Calculated properties

[GGA-PBEsol] cubic ordered CdSe0.75S0.25 (P-43m): E_form = -0.57 eV atom⁻¹
[GGA-PBEsol] cubic OsSe2 (osmium diselenide) (Pa-3), (0 0 1) face, slab thickness = 11.9 Å: VBM depth below vacuum = 4.84 eV
[GGA-PBE] rhombohedral BiSbCr2O6 (R3) (remark: doubtful: the cell and its end members may not have kept one structure): mixing energy relative to BiCrO3 and SbCrO3 in the R32 structure = -4.723 meV/atom
[WC] orthorhombic NbMo intermetallic (Cmmm), (1 0 0) face, slab thickness = 9.7 Å: near-Fermi-level density of states (DOS, window half-width ≈ 0.2 eV) = 1.328 states/eV per atom
[PBE+D3(BJ)] orthorhombic ordered Sn0.5Si0.5O2 (Pmn2_1), (1 0 0) face, slab thickness = 4.4 Å (remark: doubtful: it includes the strain energy of another functional's geometry): surface energy = 1.90 J m⁻²
[GGA-PBEsol] Sn2GeSi5 (Cm), As substituting for Si (site 8 of 10), 1 in 30: a-axis length = 7.061 Å, unit cell dimension b = 4.077 Å, unit-cell parameter c = 26.60 Å, average distance from the impurity site to the 4 nearest atoms = 2.574 Å, relative change in volume per atom = 0.593 %
[SevenNet-0 (machine-learned potential)] orthorhombic ordered TaW0.5Mo0.5 (Immm) (remark: without LO-TO splitting): highest optical phonon frequency at Γ = 163 1/cm
[HSEsol] trigonal TiSiC2 (P3m1), (11-20) face, slab thickness = 6.5 Å: electron affinity (EA) = 3.08 eV
[DFT-LDA] rhombohedral CoAl3 intermetallic (R-3m), (11-20) face, slab thickness = 4.2 Å: near-Fermi-level density of states (DOS, window half-width ≈ 0.2 eV) = 0.967 states/eV per atom, spin polarisation of the electronic states near the Fermi level = -37.84 %, largest local spin magnetic moment μ_spin = 1.319 μ_B
[r²SCAN] hexagonal HfCr2 intermetallic (P6_3/mmc), (10-10) face, slab thickness = 13.0 Å: surface energy = 2.84 J m⁻²
[GGA-PBE] trigonal GaAlAsSb (P3m1), (11-20) face, slab thickness = 8.4 Å: electron affinity (EA) = 3.79 eV
[PET-OMat-S (machine-learned potential)] trigonal SnSi3C2Ge2 (P3m1), Sb incorporated on the Sn sublattice, 1 out of 4: substitutional energy = 1.21 eV
[MEAM (force field)] hexagonal CoAl (cobalt aluminide) (P-6m2), (11-20) face, slab thickness = 4.1 Å: surface energy = 1.91 J m⁻²
[HSE] trigonal Cd3ZnSe3Te (P3m1), Bi incorporated on the Te sublattice, 1 out of 4 (remark: doubtful: the step to a band edge, which was taken from another method's bands, may not hold here): calculated widest band gap in the vicinity of the Fermi level = 0.481 eV
[optB88-vdW] trigonal SnSi2Ge3 (P3m1), Al incorporated on the Sn sublattice, 1 out of 4: near-Fermi-level density of states (DOS, window half-width ≈ 0.4 eV) = 0.117 states/eV per atom
[GGA-PBEsol] cubic SnSe2 (tin diselenide) (Fd-3m): cell volume per atom = 26.4 Å³/atom; vs observed: SnSe2 (P-3m1): volume = 25.74 Å³/atom (diffraction)
[DFT-LDA] In3Al5As8 (Amm2): density = 4.658 g cm⁻³, average nearest-neighbor distance = 2.470 Å, a-axis length = 4.086 Å, unit cell dimension b = 16.33 Å, unit-cell parameter c = 11.53 Å, mean interatomic distance between aluminum and its 4 nearest neighbouring atoms = 2.452 Å
[SevenNet-l3i5+D3(BJ) (machine-learned potential)] cubic aluminum nitride (F-43m), (1 1 0) face, slab thickness = 6.2 Å: surface energy = 2.69 J m⁻²
[r²SCAN] monoclinic Mg5AlIn intermetallic (C2/m): near-Fermi-level density of states (DOS, window half-width ≈ 0.4 eV) = 0.343 states/eV per atom
[GGA-PBEsol] cubic BaSnO3 (Pm-3m), Tl substituting for Ba, 1 in 8: substitutional energy = 6.34 eV
[MACE-MPA-0 (machine-learned potential)] monoclinic cadmium mercury zinc telluride CdHgZnTe3 (C2): cell volume per atom = 34.4 Å³/atom
[GGA-PBEsol] tetragonal ordered Si0.5Ge0.5 (I-4m2), neutral Ge vacancy (next to 2 Ge and 2 Si), biaxially strained by -0.8% in the (001) plane, supercell of 30 atoms, germanium-rich: ΔEf = 2.58 eV
[GGA-PBEsol] ordered Sb2Se1.5Te1.5, Cl incorporated on the Te sublattice (site 3 of 3) in a sheet, 1 out of 6: substitutional energy = -0.25 eV
[r²SCAN] rhombohedral Li5NCl2 (R-3m), (11-20) face, slab thickness = 5.4 Å: VBM depth below vacuum = 3.22 eV